Simulation summary

Calculations on rhombohedral ZnCdC2N4 [No. 166] (SL with (m, n) = (1, 1)) with PET-OMat-S (machine-learned potential) yield a bulk modulus of 95 GPa.
Experiment gives unstrained GeBi2Te4 (R-3m) a band gap of 0.2 eV. With HSE, we obtain for GeBi2Te4 [R-3m] (+1.5% uniaxial strain along [1-100], other dimensions held) a theoretical minimum vertical band gap of 1.034 eV.
With r²SCAN, we obtain for rhombohedral Na2TlBiI6 [No. 146] (remark: doubtful) an electron effective mass of 0.78 m_0.
With SevenNet-l3i5 (machine-learned potential), we obtain for InAl3P3As [P3m1] a formation energy per atom of -0.48 eV per atom.